Calculated properties

Crystal & Symmetry & System & expt. & Functional & Mean atomic volume [Å3/atom] \\
\hline
cubic SrSnO3 & Pm-3m & at 10 GPa & SrSnO3 (Pnma) at ambient pressure: volume 13.13 Å³/atom (diffraction) & rigid-ion Morse (force field) & 12.7 \\
α-WO$_3$ & P4/nmm, tetragonal & - & volume 13.83 Å³/atom (diffraction) & DFT (LDA) & 13.6 \\
In2GeSiO7 & Cm & -1% uniaxial strain along [100] & - & DFT (PBEsol) & 12.4 \\
ordered Hf$_{0.25}$Zr$_{0.25}$Ti$_{0.5}$Si & Pmmm, orthorhombic & pressure: 10 GPa & - & DFT (r2SCAN) & 15.0 \\
In$_4$GaAlAs$_6$ & Cm, monoclinic & pressure: 2 GPa & - & MACE-MPA-0 (machine-learned potential) & 26.7 \\
RbFeF$_4$ & P4/mmm, tetragonal & +3% (001) biaxial strain & unstrained RbFeF4 (Pbcm): volume 15.30 Å³/atom (diffraction) & PET-OMat-S (machine-learned potential) & 17.8 \\
K$_2$Te & Fm$\bar{3}$m, cubic & -1% (110) biaxial strain & unstrained K2Te (Fm-3m): volume 46.50 Å³/atom (diffraction) & DFT (LDA) & 40.9 \\
ZrO2 & P42/nmc & +2% biaxial strain in the (001) plane & unstrained ZrO2 (P42/nmc): volume 11.13 Å³/atom (diffraction) & vdW-DF-cx & 11.6 \\
Ru$_2$NiAgAl$_4$ & R$\bar{3}$m, rhombohedral & - & - & DFT (LDA) & 13.1 \\
half-Heusler TiCoSb & F-43m & - & - & DFT (r2SCAN) & 16.7 \\
rutile TiO$_2$ & P4$_2$/mnm, tetragonal & - & volume 10.40 Å³/atom (diffraction) & GFN1-xTB (tight binding) & 9.3 \\
KAu$_2$BN$_2$ & I4/mmm, tetragonal & - & - & PET-OMAD-S (machine-learned potential) & 14.9 \\
Na$_2$CdF$_2$Cl$_2$ & P4/mmm, tetragonal & - & - & rev-vdW-DF2 & 24.1 \\
2H-CuInO2 & P63/mmc & - & CuInO2 (R-3m): volume 13.60 Å³/atom (diffraction) & DFT (PBE) & 14.2 \\
Cd$_2$HgF$_6$ & C2/m, monoclinic & - & - & DFT (LDA) & 12.8 \\
Cd$_4$MnSe$_5$ & R3m, rhombohedral & - & - & MACE-MPA-0 (machine-learned potential) & 29.4 \\
Cu$_3$O$_2$Se & P$\bar{6}$m2, hexagonal & pressure: 5 GPa & - & DFT (PBEsol) & 12.9 \\
CoFe & Cmmm & - & CoFe (Pm-3m): volume 11.66 Å³/atom (diffraction) & PET-OMat-S (machine-learned potential) & 11.4 \\
Ga$_4$N$_3$As & Cm, monoclinic & - & - & GFN1-xTB (tight binding) & 15.4 \\
CuInSe$_2$ & Pmm2, orthorhombic & - & CuInSe2 (I-42d): volume 24.24 Å³/atom (diffraction) & DFT (PBEsol) & 24.9 \\
ZrSiO4 & R-3m & at 6 GPa & ZrSiO4 (I41/amd) at ambient pressure: volume 10.90 Å³/atom (diffraction) & PET-OMat-S (machine-learned potential) & 21.5 \\
Nb2O5 & Pmmn & -2% biaxial strain in the (010) plane & unstrained Nb2O5 (C2/c): volume 11.91 Å³/atom (diffraction) & DFT (PBEsol) & 13.6 \\
LiBS$_2$ & P3m1, trigonal & - & - & PBE+D3(BJ) & 14.6 \\
ordered CdSe$_{0.75}$S$_{0.25}$ & Pm$\bar{3}$m, cubic & +2% (001) biaxial strain & - & DFT (PBEsol) & 22.1 \\